Simulation summary

crystal; space group; experiment; functional; remark; formation energy per atom [eV/atom]
TaWTe4; Cm, #8; -; SevenNet-l3i5 (machine-learned potential); doubtful: it includes the strain energy of another functional's geometry; -0.2
antifluorite sodium selenide; -; formation enthalpy -343 kJ/mol, or -1.185 eV/atom (reaction calorimetry in liquid ammonia); GGA-PBE; -; -1.1
ZnGeCl6; C2, #5; -; MACE-MPA-0 (machine-learned potential); doubtful: it includes the strain energy of another functional's geometry; -1.0
Au9Cd3SnPb2; R3, #146; -; DFT-LDA; doubtful: it includes the strain energy of another functional's geometry; -0.1